Simulation summary

r2SCAN+rVV10 gives AcN (Pnma, orthorhombic) a formation enthalpy of -1.36 eV per atom.
r2SCAN+D3 predicts that (S$_{2}$OF$_{2}$)(SeF$_{4}$) (P1, triclinic) has a formation enthalpy of -1.39 eV per atom.
r2SCAN+U gives SrCr(BO$_{3}$)$_{2}$ (P$\bar{1}$, triclinic) a formation enthalpy of -2.67 eV per atom.
r2SCAN+rVV10 predicts that Cs$_{2}$PbF$_{6}$ (Fm$\bar{3}$m, cubic) has a formation enthalpy of -2.67 eV per atom.
DFT-PBE predicts that PbMgSiO4 (Cc) has a formation enthalpy of -2.33 eV per atom.
HSEsol gives K$_{3}$CuS$_{2}$ (P4$_{2}$/mcm, tetragonal) a formation enthalpy of -0.94 eV per atom.
r2SCAN+rVV10 predicts that CsTl$_{2}$BiBr$_{6}$ (P2$_{1}$, monoclinic) has a formation enthalpy of -1.12 eV per atom.
DFT-r2SCAN predicts that Ba$_{2}$ZnAl$_{3}$Si$_{4}$ (P$\bar{4}$m2, tetragonal) (NM calculation) has a formation enthalpy of -0.31 eV per atom.
r2SCAN+rVV10 predicts that Ti3C2O2 (R-3m) has a formation enthalpy of -1.91 eV per atom.
DFT-r2SCAN predicts that CrPdAu$_{3}$ (Cmcm, orthorhombic) has a formation enthalpy of -0.11 eV per atom.
DFT-PBE gives Fe$_{2}$F$_{7}$ (Imma, orthorhombic) a formation enthalpy of -2.04 eV per atom.
rev-vdW-DF2 gives CdI2-type SiS2 (P-3m1) a formation enthalpy of -0.61 eV per atom. In experiments on SiS2 (Ibam), the formation enthalpy is -250 kJ/mol, or -0.88 eV/atom (298 K, thermochemical tables).
r2SCAN+rVV10 gives Ba$_{2}$SrCl$_{6}$ (P$\bar{3}$m1, trigonal) a formation enthalpy of -2.98 eV per atom.
DFT-r2SCAN predicts that Ac2MgTiO6 (R-3) has a formation enthalpy of -3.57 eV per atom.
DFT-r2SCAN predicts that Mn$_{2}$Co$_{3}$NiGe$_{2}$ (I$\bar{4}$2d, tetragonal) has a formation enthalpy of -0.30 eV per atom.
r2SCAN+rVV10 predicts that CdSeO$_{3}$ (Pnma, orthorhombic) has a formation enthalpy of -1.17 eV per atom. Measurements on CdSeO3 (phase not stated) find a formation enthalpy of -137.5 kcal/mol (298 K).